Task: estimate the DFT (PBEsol) result for stannite Cu₂CdGeSe₄ (-0.8% uniaxial strain along [100]) (remark: without LO-TO splitting).
Answer: highest-frequency Γ mode without LO–TO splitting 261 cm^-1
Measurements on unstrained Cu2CdGeSe4 (Pmn21) find a highest zone-centre phonon of 277 cm⁻¹ (powder, 295 K, micro-Raman).

Task: estimate the HSE06 hybrid DFT result for ordered Cd₀.₂₅Hg₀.₂₅Zn₀.₅Se in Cm (-1% uniaxial strain along [100]).
Answer: lowest zone-center optical phonon frequency (negative if imaginary) 28.58 cm^-1